Calculated properties

| crystal | symmetry | functional | volume [Å³ per atom] | experimental value |
|---|---|---|---|---|
| Ti3ZnN | P63/mmc | DFT (PBEsol) | 13.3 | - |
| Ni3PdAu3In2 | Cm | MACE-MPA-0 (machine-learned potential) | 15.8 | - |
| ScTaCo2Bi2 | Pmn21 | SevenNet-0 (machine-learned potential) | 19.6 | - |
| SnPb3F12 | P4/mmm | PET-MAD-S 1.6 (machine-learned potential) | 22.4 | - |
| CaAu2Al | Pnma | DFT (r2SCAN) | 20.4 | - |
| zincblende magnesium sulfide | - | PBEsol0 | 22.2 | MgS (Fm-3m): volume = 17.61 Å³/atom (diffraction) |
| B19 WIr | Pmma | PET-OMat-S (machine-learned potential) | 15.2 | volume = 14.78 Å³/atom (diffraction) |
| SrAgIn2 | R-3m | PET-MAD-S 1.6 (machine-learned potential) | 28.2 | - |
| In3ScO6 | R-3 | hybrid DFT (HSE06) | 12.8 | - |
| TiSnPtS6 | R3 | HSE06+D3 | 21.0 | - |
| ZnGa2S2Te2 | P1 | DFT (PBEsol) | 25.1 | - |
| Sc8Te | P-62m | PET-OMat-S (machine-learned potential) | 24.3 | - |
| Cs2AgAuF6 | I4/mmm | DFT (r2SCAN) | 18.9 | - |
| Ba3Al2Ge4 | C2/m | PET-MAD-S 1.6+D3(BJ) (machine-learned potential) | 26.5 | - |
| rhombohedral dysprosium oxyfluoride | - | OFR2 | 13.0 | - |
| indium arsenide (InAs) | P42/mnm | hybrid DFT (HSE06) | 30.1 | InAs (F-43m): volume = 27.79 Å³/atom (diffraction) |